ordered MgSn0.5Si0.5N2 [I-4, No. 82], Al_Sn, site fraction 1/4
functional: DFT (PBEsol)
lattice parameter along the a axis: 4.696 Å
lattice constant c: 8.679 Å
average distance from the dopant site to its 4 nearest neighbors: 1.904 Å
lattice volume change on a per-atom basis: -1.976 %

corundum-type dititanium trioxide(10-11) slab, slab thickness = 6.3 Å
functional: BLYP
electronic density of states near the Fermi level (within about 0.2 eV): 0.400 states/eV per atom

VNbO5(010) slab [Cm, No. 8], slab thickness = 5.5 Å
functional: DFT (PBE)
theoretical band gap Eg: 1.83 eV

GeSiO4 [Cc], (010) surface, 13.3 Å film
functional: MACE-MPA-0 (machine-learned potential)
E_surf: 1.47 J/m^2

W3MoS8 [Pmm2], Br substituting for S (site 2 of 4), 1 in 16
functional: PBE+D3(BJ)
lattice parameter along the a axis: 3.154 Å
lattice constant b: 12.21 Å
lattice constant c: 5.462 Å
average distance from the dopant site to its 3 nearest neighbors: 2.634 Å
lattice volume change on a per-atom basis: 0.864 %

WRh3 [P63/mmc]
functional: MACE-MPA-0 (machine-learned potential)
mean atomic volume: 14.4 Å³ per atom
measured: volume 14.00 Å³/atom (diffraction)

galena (lead monosulfide), (110) surface, slab thickness = 16.7 Å
functional: HSE06@PBE
ionisation energy: 4.85 eV
measured: PbS (Fm-3m): ionisation energy 5 eV (photoemission threshold)

AlGaO3(0001) slab [R-3, No. 148], slab thickness = 13.4 Å
functional: DFT (PBE)
E_surf: 0.90 J/m^2